Simulation summary

DFT-PBEsol gives C<sub>3</sub>GeSi<sub>6</sub> (R3m, rhombohedral) a DOS near E<sub>F</sub> (about ±0.2 eV) of 0.185 states/eV per atom.

BLYP gives Heusler TiCo2Al (Fm-3m) (+2.4% biaxial strain in the (001) plane) a DOS near E<sub>F</sub> (about ±0.2 eV) of 0.470 states/eV per atom, a mean Fermi velocity ⟨v<sub>F</sub>⟩ of 2.792 10⁵ m/s, a degree of spin polarisation around E<sub>F</sub> of 80.36 %, a largest single-site spin moment (m<sub>max</sub>) of 0.619 μ_B, a total energy per atom referenced to zero strain of 11.35 meV atom⁻¹ and a mean in-plane normal stress in the tension-positive convention of 5.732 GPa. Experiment gives unstrained TiCo2Al (Fm-3m) an ordered moment of 0.35 μB (for Co).

DFT-HSE06 predicts that NbO (Pm-3m, cubic) (at p = 7.5 GPa) has a DOS near E<sub>F</sub> (about ±0.2 eV) of 0.254 states/eV per atom.

DFT-PBEsol predicts that SnCd<sub>4</sub>Te<sub>5</sub> (Imm2, orthorhombic) (remark: without LO-TO splitting) has a highest-frequency Γ mode without LO–TO splitting of 153 1/cm.